First-principles data

HfZrTiVS8 [P2/m, monoclinic] (on the lattice of HfZrTiSnS8) was studied in r²SCAN+rVV10, where its optical reflectance for 589 nm light equals 35.81 %, its real refractive index (589 nm) equals 3.583, its extinction coefficient k at 589 nm equals 1.151, its real refractive index (193 nm) equals 1.824 and its extinction coefficient k at 193 nm equals 1.550.

LaRuMnSi2 [I-4m2, tetragonal] was studied in PET-OMat-S (machine-learned potential), where its E_f equals -0.72 eV/atom.

Within GW (G₀W₀@PBE), C7H3F2N [P2_1/m, monoclinic] (at 1 GPa) is found to have a computed Eg (direct) of 5.800 eV.

Within HSE06, CoSnO3 [R-3, rhombohedral] (-1% uniaxial strain along [0001]) is found to have a magnetization M of 0.60 μB per atom.

Within HSE06, Hf2Ta7C6 [P1, triclinic] (remark: doubtful: it includes the strain energy of another functional's geometry) is found to have an E_f of -0.83 eV/atom.

TaSTe [F-43m, cubic] was studied in PET-OMat-S (machine-learned potential) (remark: doubtful: the cell is unstable against strain in DFT), where its aggregate compressional wave velocity VP equals 3.159 km/s, its S-wave velocity of the polycrystalline material equals 1.367 km/s and its elastic-constant Debye temperature TD equals 157.6 K.

RhPdNi2Ge2 [P4mm, tetragonal] (+0.75% uniaxial strain along [100]) was studied in vdW-DF-cx, where its computed energy gap equals 0.00 eV.

Within MACE-MPA-0+D3(BJ) (machine-learned potential), AgGa4AlSe8 [P-42m, tetragonal] is found to have a G_VRH of 18.72 GPa, a VRH Young's modulus of 48.72 GPa, an elastic stiffness coefficient c11 of 60.21 GPa, an elastic stiffness coefficient c12 of 39.55 GPa, an elastic stiffness coefficient c13 of 30.58 GPa and an elastic stiffness coefficient c33 of 50.17 GPa.

Measurements on TiO2 (Pnma) find a = 9.459, b = 2.958, c = 4.902 Å (diffraction, on the paper's own axes) and a density of 3.87 g/cm³ (TiO2-R (ramsdellite)). ramsdellite TiO2 [Pnma] was studied in HSE06, where its a equals 9.428 Å, its b equals 2.954 Å, its cell parameter along the c axis equals 4.893 Å, its calculated density equals 3.893 g/cc, its mean nearest-neighbour distance equals 1.884 Å and its minimum distance from Ti to its nearest neighbors equals 1.877 Å.

Within DD-r²SCANH, PbH4 [C2/c] is found to have a computed energy gap of 6.12 eV.

Within PBEsol, SrCuGe3 [I4mm, tetragonal] (remark: without LO-TO splitting) is found to have a highest optical phonon frequency at Γ of 223 cm⁻¹.

NaYPo2 [R-3m, rhombohedral] was studied in r²SCAN, where its V/N equals 34.0 Å3/atom.

Ruddlesden–Popper Li2SrNb2O7 [I4/mmm, tetragonal] was studied in r²SCAN, where its E_f equals -2.98 eV/atom.

CsTlSe [P4/nmm, tetragonal] was studied in PBEsol (remark: doubtful), where its me* equals 0.45 m₀.

Nb6MoPd [Fmmm, orthorhombic] was studied in TPSS, where its computed energy gap equals 0.00 eV.

MgNiGa5 [P4/mmm, tetragonal] was studied in PBEsol+DMFT, where its largest long-lived d-shell local moment in the paramagnetic state equals 0.038 Bohr magnetons, its maximum equal-time d-shell moment equals 0.971 Bohr magnetons and its mass enhancement factor equals 1.053.

VBAsO [P4/nmm, tetragonal] was studied in PBEsol+DMFT, where its largest long-lived d-shell local moment in the paramagnetic state equals 2.570 Bohr magnetons and its maximum equal-time d-shell moment equals 2.747 Bohr magnetons.

ZrTiSi3 [Cmmm, orthorhombic] was studied in HSE03, where its DOS near EF (about ±0.2 eV) equals 0.409 states/eV per atom.

BaSrMg5Cu5 [Pmmm, orthorhombic] was studied in AM05, where its DOS near EF (about ±0.4 eV) equals 0.515 states/eV per atom.

Within HSE06, RbCuF6 [R-3, rhombohedral] is found to have an elastic stiffness coefficient c44 of 4.21 GPa, an isotropic Poisson ratio (VRH) of 0.308, an aggregate compressional wave velocity VP of 2.346 km/s, a S-wave velocity of the polycrystalline material of 1.236 km/s and an elastic-constant Debye temperature TD of 162.9 K.

Within PBEsol, TiVNiSi3 [Amm2, orthorhombic] (on the lattice of TiNbNiSi3) is found to have a DOS near EF (about ±0.2 eV) of 0.726 states/eV per atom.

Within WC, CuAu-ordered Ga2PAs [P-4m2] (+2% biaxial strain in the (001) plane) is found to have an elastic strain energy of 6.481 meV atom⁻¹ and a ⟨σ∥⟩ (tension positive) of 2.329 GPa.

Ti2VSSe5 [P3m1, trigonal] (+4.5% shear strain between [11-20] and [1-100]) was studied in rev-vdW-DF2, where its DOS near EF (about ±0.2 eV) equals 0.409 states/eV per atom, its spin polarization near the Fermi level equals 28.24 %, its largest local magnetic moment (spin contribution) equals 1.089 Bohr magnetons, its elastic strain energy equals 5.294 meV atom⁻¹ and its shear component of the stress tensor equals 1.900 GPa.

Fe2In [P-3m1, trigonal] was studied in PBEsol+DMFT, where its largest long-lived d-shell local moment in the paramagnetic state equals 2.175 Bohr magnetons and its maximum equal-time d-shell moment equals 2.517 Bohr magnetons.